formula; symmetry; case; measured; functional; remark; result
nickel; Im3̄m, cubic; -; -; DFT (r2SCAN); doubtful: the cell is unstable against strain in DFT; "C11 153.0 GPa; C12 242.6 GPa; C44 171.2 GPa"
WMoRu₂Co₄; Amm2, orthorhombic; -; -; BLYP; -; electronic density of states near the Fermi level (within about 0.2 eV) 0.878 states/eV per atom
palladium ditelluride; -; isolated sheet, +2% biaxial strain in its plane; -; GLLB-SC; -; electron effective mass 0.43 m₀
Cr2RhP2O10; P21/c; -; -; PBE+U; -; largest local magnetic moment (spin contribution) 2.860 Bohr magnetons
Ti₂TaCo₆Al₃; Pmm2, orthorhombic; -; -; DFT-PBEsol; -; "electronic density of states near the Fermi level (within about 0.4 eV) 0.742 states/eV per atom; spin polarisation near the Fermi level -0.57 %; largest local magnetic moment (spin contribution) 0.263 Bohr magnetons"
ZrNi2; Fd-3m; -; -; RPBE; -; electronic density of states near the Fermi level (within about 0.2 eV) 1.012 states/eV per atom
zinc-blende copper monochloride; F4̄3m, cubic; -; a = 5.416 Å (sphalerite, 298 K), density 4.14 g/cm³ (cubic, 298 K); DFT-PBE; -; "a 5.440 Å; ρ 4.085 g/cm³; mean nearest-neighbour distance 2.356 Å"
ScInN2; R-3m; at 8 GPa; -; HSEsol; -; calculated min. direct gap 3.814 eV
mercuric phosphide; Ia3̄, cubic; -; -; DFT (r2SCAN); -; "ρ 8.931 g/cm³; mean nearest-neighbour distance 2.527 Å; a 12.54 Å; mean Hg-site bond distance (CN = 4) 2.762 Å"
Al₂Ga₂SiO₈; C2/m, monoclinic; -; -; SevenNet-0 (machine-learned potential); -; volume per atom 10.2 Å³ per atom
Si3Sb4; Fd-3m; -; -; DFT-PBEsol; doubtful; electronic density of states near the Fermi level (within about 0.4 eV) 0.562 states/eV per atom
rock-salt cadmium(II) selenide; -; started as rocksalt; -; r2SCAN+D3(BJ); doubtful; electronic density of states near the Fermi level (within about 0.4 eV) 0.089 states/eV per atom
RhCuAl₄; I422, tetragonal; -2% uniaxial strain along [110]; -; DFT-PBE; -; "electronic density of states near the Fermi level (within about 0.2 eV) 0.395 states/eV per atom; strain energy 2.413 meV/atom; σ (uniaxial, tension positive) -2.616 GPa"
FeGeSi; Ima2, orthorhombic; -; -; PET-OMat-S (machine-learned potential); -; E_f -0.12 eV/atom
barium dihydride; Fm3̄m, cubic; -; BaH2 (Pnma): volume 18.54 Å³/atom (diffraction); DFT-PBEsol; -; volume per atom 20.2 Å³ per atom
W₃MoS₄Se₄; Cm, monoclinic; +0.8% biaxial strain in the (100) plane; -; SevenNet-l3i5+D3(BJ) (machine-learned potential); -; volume per atom 18.7 Å³ per atom
HfSiO4; I41/amd; +3.38% shear strain between [100] and [001]; -; DFT (r2SCAN); -; lowest optical-branch frequency at the BZ center (negative for an imaginary mode) 142.9 1/cm
Ba₃ICl₅; -; isolated sheet; -; DFT (r2SCAN); -; electron effective mass 1.26 m₀
Sn2GeSi7; Cm; -1% biaxial strain in the (010) plane; -; HSE06@PBE; -; calculated min. direct gap 1.076 eV
NbV2MoS6; R3; -; -; PW91; -; "electronic density of states near the Fermi level (within about 0.2 eV) 0.587 states/eV per atom; spin polarisation near the Fermi level 15.52 %; largest local magnetic moment (spin contribution) 0.901 Bohr magnetons"
V₃B₄; Immm, orthorhombic; +1% biaxial strain in the (010) plane; "V3B4 (Immm): a = 2.986, b = 3.03, c = 13.18 Å (diffraction, on the paper's own axes); unstrained V3B4 (orthorhombic, Immm): density 5.43 g/cm³ (theoretical density)"; DFT (r2SCAN); -; "a 3.000 Å; b-axis lattice constant 3.012 Å; cell length c 13.29 Å; ρ 5.421 g/cm³; mean nearest-neighbour distance 1.965 Å; minimum first-shell coordination distance d_min of B 1.741 Å"
SnGeS₂; P4/mmm, tetragonal; -; -; DFT (LDA); -; "C44 21.05 GPa; Poisson's ratio (Hill) 0.270; polycrystalline longitudinal sound velocity 4.862 km/s; vt (polycrystal) 2.731 km/s; θD from the mean sound velocity 328.5 K"
Ga2TeSe; -; sheet, +3% biaxial strain in its plane; -; DFT-PBEsol; -; "mean nearest-neighbour distance 2.523 Å; distance between the outermost atomic planes 4.779 Å; minimum first-shell coordination distance d_min of Se 2.550 Å; maximum distance from Se to its first-shell neighbors 2.550 Å"
TiMoRu₂; P4/mmm, tetragonal; -; -; PET-OMat-S (machine-learned potential); -; "C44 121.2 GPa; Poisson's ratio (Hill) 0.305; polycrystalline longitudinal sound velocity 6.221 km/s; vt (polycrystal) 3.294 km/s; θD from the mean sound velocity 447.3 K"
Li₃SnC₂; Imm2, orthorhombic; at 4 GPa; -; DFT-PBE; -; volume per atom 15.2 Å³ per atom
KLaSnTiO₆; F4̄3m, cubic; -; -; DFT-PBEsol; doubtful; hole conductivity effective mass (directional harmonic mean) 1.200 m₀
IrZn; P6₃/mmc, hexagonal; -; -; DFT-PBE; -; volume per atom 17.5 Å³ per atom
GeVCSn; Pmm2; -; -; PET-MAD-S 1.6 (machine-learned potential); -; volume per atom 18.4 Å³ per atom
WMoS4; R3m; +3% uniaxial strain along [11-20], other dimensions held; -; GFN1-xTB (tight binding); doubtful: it relaxed to a cell whose proportions differ from the given one's by over 8%; electron effective mass 0.81 m₀
In₂Ga₂N₃As; P3m1, trigonal; at 4 GPa; -; r2SCAN+D3(BJ); -; volume per atom 15.3 Å³ per atom
Pb5C4Ge; R3m; -; -; DFT (LDA); -; volume per atom 20.2 Å³ per atom
LaAuTi₂O₆; P4/mmm, tetragonal; -; -; DFT-PBE; -; "C33 282.6 GPa; C44 40.35 GPa"